O3SiSr in Pm-3m, No. 221, +1.5% uniaxial strain along [110]; DFT-HSE06; theoretical direct gap E_g,dir: 5.125 eV
InGaS3 in Cmc21, +0.75% biaxial strain in the (010) plane; HSE06+D3; theoretical direct gap E_g,dir: 2.921 eV; strain energy: 1.015 meV/atom; average in-plane stress (σ_xx + σ_yy)/2 (tensile > 0): 1.022 GPa [expt.: unstrained InGaS3 (P61): band gap = 2.73 eV (imaging spectroscopic ellipsometry)]
Mg3O8V2 in Cmce, No. 64, +1% biaxial strain in the (001) plane, other dimensions held; DD-RSH-CAM; theoretical direct gap E_g,dir: 6.952 eV [expt.: unstrained Mg3O8V2 (Cmce): optical gap = 3.85 eV (fundamental absorption boundary, optical absorption)]
OTeZr in P4/nmm, No. 129; DFT-HSE06; theoretical direct gap E_g,dir: 1.641 eV